Calculated properties

HfTaC2 [R-3m, No. 166] was studied in DFT (PBEsol), where its density of states within about 0.2 eV of the Fermi energy equals 0.278 states/eV per atom and its average band velocity magnitude at EF equals 7.467 10⁵ m/s.

Within DFT-LDA, a 2D form of ZrTiSeS3O2 (+1% in-plane biaxial strain) (remark: doubtful) is found to have a conduction band minimum below the vacuum level of 4.79 eV.

A 2D form of NiO2 (+1.5% in-plane biaxial strain) was studied in WC, where its valence band maximum below the vacuum level equals 8.05 eV.

Within DFT (r2SCAN), a sheet of WMoSe4 (+2% biaxial strain in its plane) is found to have a valence band maximum below the vacuum level of 5.54 eV.

Within GFN1-xTB (tight binding), In3Ga2AlP6 [P3m1] (+2.4% biaxial strain in the (0001) plane, other dimensions held) is found to have an E_strain of 13.16 meV atom⁻¹ and an average in-plane stress (σxx + σyy)/2 (tensile > 0) of 3.466 GPa.

Within PET-MAD-S 1.6 (machine-learned potential), Nb4MoCN4 [R3m, No. 160] (P = 7.5 GPa) is found to have a cell volume per atom of 10.6 Å^3/atom.

Within PET-OMAD-S (machine-learned potential), Ga7PAs5Sb [R3m] is found to have a Voigt–Reuss–Hill shear modulus of 35.94 GPa, a modulus of elasticity (Hill average) of 90.50 GPa, a Poisson's ratio (Hill) of 0.259, an empirically predicted hardness HV of 5.428 GPa, a longitudinal acoustic velocity (polycrystalline average) of 4.603 km s⁻¹ and a transverse sound velocity vt of the polycrystalline aggregate of 2.625 km s⁻¹.

hexagonal diamond Si [P63/mmc, No. 194] was studied in DFT (r2SCAN), where its cell volume per atom equals 20.2 Å^3/atom. In experiments on Si (Fd-3m), the volume is 20.02 Å³/atom (298 K, diffraction).

Within vdW-DF-C09, Cd4S3Te [P3m1, No. 156] (biaxially strained by -1.2% in the (0001) plane) is found to have a calculated E_gap of 0.00 eV.

Within PET-MAD-S 1.6 (machine-learned potential), TiAs [Fm-3m, No. 225] (constrained to the ZrAs lattice) is found to have a Voigt–Reuss–Hill shear modulus of 49.93 GPa, a modulus of elasticity (Hill average) of 116.2 GPa, an elastic stiffness coefficient c11 of 129.6 GPa, an elastic stiffness coefficient c12 of 21.52 GPa and an elastic stiffness coefficient c44 of 47.37 GPa.

InGaScAlO6 [Cm, No. 8] (-1.5% [010] uniaxial strain) was studied in DFT (PBEsol), where its E_strain equals 2.315 meV atom⁻¹ and its stress along the uniaxial loading direction (positive for tension) equals -4.041 GPa.

Within MACE-MPA-0 (machine-learned potential), SnPb3Se2Te2 [C2/m, No. 12] is found to have a bulk elastic modulus of 40 GPa.